Within PET-OMat-S (machine-learned potential), SrNbO3 [Imma] (at 5 GPa) is found to have a H − H(Pm-3m) of -9.69 meV/atom. Within LDA, Fe [Im-3m] (nonmagnetic calculation) is found to have a cell volume per atom of 9.8 Å³ per atom. When Fe (Im-3m) is measured, the volume is 11.84 Å³/atom (diffraction). Ba2Ni5Ge4 [C2/m] (-1.6% isotropic strain within the (010) plane) was studied in GGA-PBEsol, where its density of states within about 0.4 eV of the Fermi energy equals 0.585 states/eV per atom, its strain energy equals 4.843 meV/atom and its half-trace of the in-plane stress tensor (compression negative) equals -2.685 GPa. Within GGA-PBE, Hf2TiO6 [I4/mmm] (at the lattice parameters of Hf2ZrO6) is found to have a theoretical band gap of 1.39 eV. Ge2SbGaTe5 [P3m1] (+0.5% isotropic strain within the (0001) plane) was studied in rev-vdW-DF2, where its unit cell dimension a equals 4.216 Å, its c-axis length equals 16.61 Å, its crystal density equals 6.330 g/cm3, its average nearest-neighbor distance ⟨d_NN⟩ equals 2.932 Å, its shortest Ga nearest-neighbour distance equals 2.794 Å and its longest Ga bond length in the first coordination shell equals 3.093 Å. Within r²SCAN, Ge3SnS2Te2 [P4/mmm] (at 1 GPa) is found to have a cell volume per atom of 24.5 Å³ per atom. Within CHGNet 0.3.0 (machine-learned potential), SrAl2TiO6 [P4/mmm] (remark: without LO-TO splitting) is found to have a top zone-centre optical mode of 907 1/cm. TiTaGe2Si2 [F222] (-1.6% isotropic strain within the (001) plane) was studied in LDA, where its longest Ta bond length in the first coordination shell equals 2.770 Å and its relative change in the (001) interplanar spacing equals 0.711 %. Sn3Si4C5Ge2 [Cm] (-0.8% biaxial strain in the (001) plane) was studied in GGA-PBEsol, where its unit cell dimension a equals 13.15 Å, its b-axis lattice constant equals 3.144 Å, its c-axis length equals 10.11 Å, its crystal density equals 5.360 g/cm3, its average nearest-neighbor distance ⟨d_NN⟩ equals 2.034 Å and its shortest C nearest-neighbour distance equals 1.827 Å. Within PET-OMat-S (machine-learned potential), MnCoP [P-62m] (+1.2% isotropic strain within the (0001) plane) is found to have a cell volume per atom of 11.5 Å³ per atom. In the lab, unstrained MnCoP (Pnma) shows a volume of 11.68 Å³/atom (diffraction). Within GFN1-xTB (tight binding), InGaAl2P4 [Pm] (uniaxially strained by +0.75% along [010]) is found to have a strain energy of 0.371 meV/atom and an axial stress under uniaxial loading (tensile positive) of 0.694 GPa. Within HSE, W2S3Se [Pmm2] is found to have a theoretical band gap of 1.41 eV.